Simulation summary

Compound & Space group & Theory & Remark & Incompressibility [GPa] & measured \\
\hline
ordered Zr$_{0.5}$Ti$_{0.5}$Si & Pmc2$_1$ & PET-OMat-S (machine-learned potential) & - & 140 & - \\
ordered Mg$_{0.5}$Zn$_{0.5}$S$_{0.25}$Te$_{0.75}$ & Cm & GGA-PBEsol & - & 47 & - \\
Ba2RuSnO6 & Fm-3m & MACE-MPA-0 (machine-learned potential) & - & 129 & - \\
TiMo$_5$Co$_4$Si$_6$ & Amm2 & SevenNet-l3i5 (machine-learned potential) & - & 205 & - \\
ScIn$_3$O$_6$ & R3 & GGA-PBEsol & - & 171 & - \\
Mg$_4$CuAu$_3$Sn$_4$ & P$\bar{4}$3m & PET-MAD-S 1.6 (machine-learned potential) & - & 70 & - \\
MnCo$_3$ & P4/mmm & PET-OMat-S (machine-learned potential) & - & 148 & - \\
Nb & Im-3m & r2SCAN meta-GGA & - & 177 & bulk modulus = 170.3 GPa (bcc) \\
KNa$_2$AuO & P4/mmm & GGA-PBE & - & 29 & - \\
Cd2SSe & P-4m2 & DFT-LDA & - & 65 & - \\
WSnTeSe3 & C2/m & PET-OMAD-S (machine-learned potential) & - & 27 & - \\
SiAsPO$_7$ & P2$_1$ & MACE-MPA-0 (machine-learned potential) & - & 135 & - \\
rocksalt lead monotelluride & Fm$\bar{3}$m & DFT-LDA & - & 49 & bulk modulus = 39.8 GPa \\
MoNi & P4/mmm & GGA-PBEsol & - & 262 & - \\
Ga2PSb & I-42d & GGA-PBEsol & - & 66 & - \\
Ga$_4$Al$_2$P$_5$As & Cm & GGA-PBEsol & - & 83 & - \\
Zr$_2$CN & P4/mmm & r2SCAN meta-GGA & - & 248 & - \\
W2NbVO8 & Cmm2 & MACE-MPA-0 (machine-learned potential) & doubtful: it relaxed to a cell whose proportions differ from the given one's by over 8% & 185 & - \\
zincblende cadmium(II) telluride & F$\bar{4}$3m & RPBE & - & 27 & bulk modulus = 43.7 GPa \\
InAlO$_3$ & C2/m & SevenNet-0+D3(BJ) (machine-learned potential) & - & 145 & - \\
Hf$_2$ZrNi$_3$Al$_3$ & Amm2 & PET-OMat-S (machine-learned potential) & - & 136 & - \\
ordered Cd$_{0.25}$Hg$_{0.75}$Se$_{0.5}$Te$_{0.5}$ & Cmm2 & DFT-LDA & - & 51 & - \\
Fe$_2$CoNi & Pmmm & MACE-MPA-0 (machine-learned potential) & - & 147 & - \\
L12 PtAu$_3$ & Pm$\bar{3}$m & r2SCAN meta-GGA & - & 180 & - \\
Ba$_2$SnPbS$_4$ & P2$_1$ & PET-OMat-S (machine-learned potential) & - & 25 & - \\
PdNiGeSi & Pmc2$_1$ & PET-OMat-S (machine-learned potential) & - & 138 & - \\
zinc-blende GaP & F-43m & DFT-LDA & - & 88 & bulk modulus = 89 GPa (cubic) \\
HfNbCrN$_3$ & P3m1 & MACE-MPA-0 (machine-learned potential) & - & 266 & - \\
ordered IrAl$_{0.75}$Ga$_{0.25}$ & Im$\bar{3}$m & PET-OMAD-S (machine-learned potential) & - & 227 & - \\
WMoO4 & Cm & PET-OMAD-S+D3(BJ) (machine-learned potential) & - & 102 & - \\
ordered Cs$_{0.5}$K$_{0.5}$YCdN$_2$ & I$\bar{4}$2m & r2SCAN meta-GGA & - & 42 & - \\
CoPdNi & I4mm & GGA-PBEsol & - & 218 & - \\